Computed values

α-Sr2VO4 [I4/mmm], -1.5% biaxial strain in the (110) plane; r2SCAN; atomic volume: 12.9 Å^3/atom; vs experiment: unstrained Sr2VO4 (I4/mmm): volume 13.22 Å³/atom (diffraction)
Ge4Se3S [Cmc21]; LDA; atomic volume: 20.7 Å^3/atom
zinc-blende gallium nitride; SevenNet-0 (machine-learned potential); atomic volume: 11.7 Å^3/atom; vs experiment: GaN (P63mc): volume 11.52 Å³/atom (diffraction)
rhombohedral ordered Cd0.2Hg0.2Zn0.6S [R3m], -0.75% equibiaxial strain in (11-20); Stillinger-Weber (force field); atomic volume: 21.6 Å^3/atom
trigonal PbNbAsO6 [P312]; SCAN; atomic volume: 13.6 Å^3/atom
Ti3Al5 [Pmmm]; EAM (force field); atomic volume: 16.6 Å^3/atom
tetragonal Sr2ZrSnO6 [I4/m], -0.75% equibiaxial strain in (001); PBEsol; atomic volume: 13.4 Å^3/atom
AlB2-type ZrB2 [P6/mmm]; MACE-MPA-0 (machine-learned potential); atomic volume: 10.4 Å^3/atom; vs experiment: volume 10.18 Å³/atom (diffraction)
ZrTiGe2Se8 [Immm]; PBE; atomic volume: 24.7 Å^3/atom
B1 sodium bromide, +3% axial strain in the [001] direction; SevenNet-0 (machine-learned potential); atomic volume: 27.9 Å^3/atom; vs experiment: unstrained NaBr (Fm-3m): volume 26.64 Å³/atom (diffraction)
SiGe3 [P-4m2], +3.6% biaxial strain in the (001) plane; PBEsol; atomic volume: 23.1 Å^3/atom
Hf8O13 [R-3], -0.8% biaxial strain in the (10-10) plane; PBE; atomic volume: 14.0 Å^3/atom